First-principles data

Si3N4 (Fd-3m), on the lattice of Ge3N4 by PBE -> theoretical bandgap 2.6 eV [lab value: unstrained Si3N4 (amorphous): band gap = 5.0 eV (approximate value)]
Pt$_3$PdGeSi$_3$ (Pm, No. 6), ε_[010] = -1.2%, uniaxial by PBEsol -> near-Fermi-level density of states (DOS, window half-width ≈ 0.2 eV) 0.239 states/eV per atom, strain energy per atom 0.872 meV/atom, stress along the uniaxial loading direction (positive for tension) -1.482 GPa
ordered Mg$_{0.25}$Cd$_{0.25}$Zn$_{0.5}$O (P3m1, No. 156) by PBEsol -> mean atomic volume 13 Å³/atom
HfZrS4, sheet, +0.8% uniaxial strain along a shortest lattice vector by PBEsol -> harmonic mean of the directional hole effective masses 0.241 mₑ, strain energy per atom 0.538 meV/atom, uniaxial stress (tension positive) 0.621 N/m
SrFBr (P6$_3$/mmc, No. 194) by PBE -> formation energy from the elements -3.1 eV per atom
ordered TiSe$_{0.25}$S$_{1.75}$, atomically thin sheet, ε = +1.5% along the shortest lattice translation, zero transverse strain by PBEsol (remark: doubtful: the cells may differ in a second way, such as a distortion that only some of them made, so their differences needn't come from the stated change) -> strain energy per atom 0.882 meV/atom, uniaxial stress (tension positive) 1.034 N/m
Ag5NiSn2 (Pmm2), +2.25% shear strain between [001] and [010] by r2SCAN -> near-Fermi-level density of states (DOS, window half-width ≈ 0.2 eV) 0.339 states/eV per atom, strain energy per atom 0.398 meV/atom, shear stress τ 0.292 GPa
TiAgAl (P3m1, No. 156), with the lattice vectors of TiCuAl by PBE -> elastic stiffness coefficient c$_{44}$ 47.47 GPa, Poisson's ratio (Voigt–Reuss–Hill average) 0.352, isotropic aggregate V$_P$ 5.984 km/s, aggregate shear-wave velocity V$_S$ 2.862 km/s, Debye temperature from elastic constants 388.5 K
LiSbS$_2$ (P4/mmm, No. 123), under 4 GPa by MACE-MPA-0 (machine-learned potential) -> mean atomic volume 19 Å³/atom
ordered CdPbS$_{1.5}$Se$_{0.5}$ (P3m1, No. 156) by PBE0 -> theoretical bandgap 2.5 eV
Y$_2$CuS$_4$ (I4/mmm, No. 139) by PBE (remark: doubtful) -> near-Fermi-level density of states (DOS, window half-width ≈ 0.2 eV) 0.168 states/eV per atom
ordered W$_{0.5}$Mo$_{0.5}$Te$_2$, atomically thin sheet, biaxially strained in plane by +2.4% by HSE03 -> ionization energy 5.1 eV
Mo3 Re1 S8 (Imm2) by PBE+D3(BJ) -> mean atomic volume 17 Å³/atom
CoNiIn (P3m1, No. 156) by SevenNet-0 (machine-learned potential) -> formation energy from the elements 0.1 eV per atom
ordered GeS$_{0.5}$Se$_{0.5}$, atomically thin sheet by LAK (remark: doubtful) -> EA 2.9 eV
KNbO3 (Pm-3m), +2% biaxial strain in the (001) plane by MACE-MPA-0 (machine-learned potential) -> mean atomic volume 14 Å³/atom [lab value: unstrained KNbO3 (P4mm): volume = 12.98 Å³/atom (diffraction)]
VW$_2$CN$_2$ (P3m1, No. 156), under 2 GPa by r2SCAN -> mean atomic volume 12 Å³/atom
InCrBr$_3$ (P2$_1$/c, No. 14) by PBEsol -> total magnetic moment per atom 0.8 μB per atom
Co3ZnF8 (P2/m), -3% uniaxial strain along [010] by PBE -> unit-cell edge length a 4.802 Å, b lattice parameter 3.125 Å, c lattice constant 9.581 Å, crystallographic density D$_x$ 4.553 g/cm3, mean distance to the closest neighbouring atom 2.046 Å, shortest F–neighbor distance in the first coordination shell 2.038 Å
hexagonal-diamond Ge (P6$_3$/mmc, No. 194), -0.8% isotropic strain within the (10-10) plane by optB86b-vdW (remark: doubtful: the k-mesh, or the interpolation on it, may be too coarse; without LO-TO splitting) -> highest-frequency Γ mode without LO–TO splitting 282 cm^-1 [lab value: unstrained Ge (4-layer polytype, P63/mmc): highest zone-centre phonon = 299 cm⁻¹ (powder, Raman)]
BiScSeTe2, sheet, +2.4% uniaxial strain along a shortest lattice vector by r2SCAN -> ionization energy 5.6 eV
SnTi$_2$O$_6$ (C2, No. 5), +1% isotropic strain within the (001) plane by PBEsol -> mean atomic volume 19 Å³/atom
WTiS$_2$Te$_2$ (P3m1, No. 156) by rVV10 -> D(E$_F$) 0.466 states/eV per atom
EuZn$_3$ (Fm-3m, No. 225) by PET-OMat-S (machine-learned potential) -> mean atomic volume 20 Å³/atom
InLiO (C2/m, No. 12) by PBE -> near-Fermi-level density of states (DOS, window half-width ≈ 0.4 eV) 0.172 states/eV per atom
Ga2Al2GeO8 (Cm) by SevenNet-l3i5 (machine-learned potential) -> formation energy from the elements -2.2 eV per atom
AgCuS (Cmcm, No. 63), +1.5% isotropic strain within the (001) plane by PBE -> d$_{max}$ from Cu to its first coordination shell 2.352 Å, strain perpendicular to the (001) plane -1.304 %
Cs$_3$Bi$_2$Br$_9$ perovskite, +4.5% strain along [1-100], no Poisson relaxation by HSE06@PBE -> theoretical bandgap 3.2 eV [lab value: Cs3Bi2Br9 (P-3m1): band gap = 2.56 eV (undoped)]
Cu2InScO4 (P-3m1) by PBE -> unit-cell edge length a 3.302 Å, c lattice constant 11.59 Å, crystallographic density D$_x$ 5.327 g/cm3, mean distance to the closest neighbouring atom 1.927 Å, shortest Cu–neighbor distance in the first coordination shell 1.838 Å, d$_{max}$ from Cu to its first coordination shell 1.857 Å
BrF$_3$ (Cmc2$_1$, No. 36) by HSE06@PBE -> theoretical minimum direct band gap 4.260 eV
ordered Ga$_{0.5}$Al$_{0.5}$As (P3m1, No. 156), -1.6% isotropic strain within the (0001) plane by mBJ -> theoretical minimum direct band gap 1.736 eV
ordered Cd$_{0.25}$Zn$_{0.75}$S (P3m1, No. 156), under biaxial strain of +1.5% in the (10-10) plane, other dimensions fixed by HSE06@PBE -> theoretical minimum direct band gap 2.358 eV [lab value: Cd0.25Zn0.75S (alloy, P63mc): band gap = 3.2 eV (film, optical absorption)]